DFT results

Task: estimate the WC result for Al2 Ca1 Hf1 O6 (space group No. 44) (+2.4% uniaxial deformation along [100]).
Answer: calculated smallest direct gap 4.096 eV

When unstrained InN (P63mc) is measured, the band gap is 0.7 eV (photoluminescence).
Task: estimate the PBE+D3(BJ) result for hexagonal InN (biaxially strained by +1.5% in the (0001) plane, cell otherwise fixed) (remark: doubtful: the gap is so narrow that the bands may be crossed or inverted).
Answer: calculated smallest direct gap 0.036 eV

When In0.5Al0.5N (alloy, wurtzite, P63mc) is measured, the optical gap is 2.56 eV (film, sputtered on sapphire, degenerate n-type 10^20-10^21 cm-3, Burstein-Moss shifted).
Q: What does HSE06@PBE give for ordered In0.5Al0.5N (space group No. 156) (+1% uniaxial deformation along [0001])?
A: The calculated smallest direct gap is 1.825 eV.

Task: estimate the HSEsol result for ordered LuGa0.5Al0.5O3 (space group No. 8).
Answer: calculated smallest direct gap 5.008 eV

Task: estimate the HSE06@PBE result for H2 Na2 O1 S1 (space group No. 6).
Answer: calculated smallest direct gap 4.185 eV

Experiment gives unstrained AlP (zincblende, F-43m) a smallest direct gap of 3.62 eV (300 K, excitonic gap, photoluminescence).
Q: What does GGA-PBE give for zinc-blende AlP (space group F-43m) (+3% biaxial strain in the (111) plane, other dimensions held)?
A: The calculated smallest direct gap is 2.548 eV.

Task: estimate the GGA-PBEsol result for Ga1 N3 Y2 (space group No. 8).
Answer: calculated smallest direct gap 1.736 eV

Task: estimate the GFN1-xTB (tight binding) result for SnSi4C5 (space group I-4) (at 6 GPa).
Answer: calculated smallest direct gap 2.370 eV

Task: estimate the PBE+D3(BJ) result for MgCdZnO3 (space group P3m1) (-0.5% biaxial strain in the (0001) plane) (remark: doubtful: the gap is so narrow that the bands may be crossed or inverted).
Answer: calculated smallest direct gap 0.100 eV

Experiment gives unstrained Si3N4 (Fd-3m) a band gap of 4.85 eV (powder, soft X-ray emission and absorption).
Task: estimate the GGA-PBEsol result for γ-Si3N4 (space group No. 227) ((001) in-plane biaxial strain of -0.8%).
Answer: calculated smallest direct gap 3.300 eV

Q: What does HSE06@PBE give for a sheet of ZnGeBr5Cl?
A: The calculated smallest direct gap is 2.726 eV.

Task: estimate the PBE0 result for Ag1 Cl4 Sb1 (space group No. 12) ((100) in-plane biaxial strain of +2%).
Answer: calculated smallest direct gap 3.490 eV

In experiments on unstrained GaS (P63/mmc), the smallest direct gap is 2.92 eV (modulated reflectance at room temperature).
Q: What does PBE+D3(BJ) give for β-GaS (-1.5% uniaxial deformation along [1-100])?
A: The calculated smallest direct gap is 1.807 eV.

Q: What does HSE06@PBE give for Cd2 S2 Se1 Zn1 (space group No. 156) (sheared by +6.75% between the [0001] and [1-100] axes)?
A: The calculated smallest direct gap is 1.409 eV.

Task: estimate the HSE06@PBE result for K2TaSbO6 (space group P4/mmm).
Answer: calculated smallest direct gap 2.608 eV

In experiments on unstrained BiI (C2/m), the band gap is 0.09 eV (ARPES).
Task: estimate the HSE06@PBE result for β-BiI (space group No. 12) (+2% uniaxial deformation along [100]).
Answer: calculated smallest direct gap 1.012 eV

Q: What does PW91 give for I1 Li1 O3 (space group No. 173) ((0001) in-plane biaxial strain of -1%)?
A: The calculated smallest direct gap is 2.704 eV.

Q: What does AM05 give for ordered PbZr0.5Ti0.5O3 (space group No. 107)?
A: The calculated smallest direct gap is 2.613 eV.

Task: estimate the r²SCAN result for ordered LiTa0.5Nb0.5O3 (space group No. 5) (+3.6% uniaxial deformation along [010]).
Answer: calculated smallest direct gap 4.248 eV

Task: estimate the HSE06@PBE result for alpha-LiAlO2.
Answer: calculated smallest direct gap 8.827 eV

Experimentally, BN (hexagonal (h-BN), P63/mmc) has a smallest direct gap of 6.4 eV (film, 300 K, photocurrent spectroscopy).
Task: estimate the GGA-PBE result for h-BN (space group No. 194).
Answer: calculated smallest direct gap 3.543 eV

Task: estimate the LDA result for As2 B1 Ga1 (space group No. 160).
Answer: calculated smallest direct gap 0.472 eV

Experiment gives unstrained Ca1 O3 Ti1 (orthorhombic perovskite, Pnma) a smallest direct gap of 3.5 eV (Gamma-Gamma, approximate).
Q: What does PBE+U give for Ca1 O3 Ti1 (space group No. 221) (same cell size and shape as SrTiO3)?
A: The calculated smallest direct gap is 2.713 eV.

Task: estimate the HSE06 result for ordered CdSe0.75Te0.25 (space group No. 156) (uniaxial ε_[0001] = +3%, ε_⊥ = 0).
Answer: calculated smallest direct gap 0.810 eV

Q: What does GGA-PBEsol give for O6 Pb2 Sn1 Zr1 (space group No. 38) ((100) in-plane biaxial strain of -2.25%)?
A: The calculated smallest direct gap is 2.222 eV.

Task: estimate the HSE06@PBE result for N2 P1 Sb1 Sr6 (space group No. 123).
Answer: calculated smallest direct gap 1.323 eV

Experimentally, SiO2 (P42/mnm) has an optical gap of 8.75 eV (single crystal, 290 K, optical absorption threshold).
Q: What does mBJ give for alpha-quartz SiO2 (space group P3221)?
A: The calculated smallest direct gap is 8.603 eV.

Task: estimate the PBE0 result for Bi1 O2 Sc1 Se1 (space group No. 107).
Answer: calculated smallest direct gap 3.602 eV

Q: What does HSE06 give for Pb4 Se5 Sn1 (space group No. 139) ((001) in-plane biaxial strain of -1%)?
A: The calculated smallest direct gap is 0.379 eV.

As measured, AlSb (F-43m) has a smallest direct gap of 2.3 eV (300 K).
Q: What does PW91 give for AlSb (space group F-43m)?
A: The calculated smallest direct gap is 1.274 eV.

Q: What does mBJ give for Y3AlO6 (space group R3) (on the lattice of In3AlO6)?
A: The calculated smallest direct gap is 6.311 eV.

Q: What does GGA-PBE give for Ga1 In2 O6 Sc1 (space group No. 146) ((0001) in-plane biaxial strain of +2%)?
A: The calculated smallest direct gap is 2.151 eV.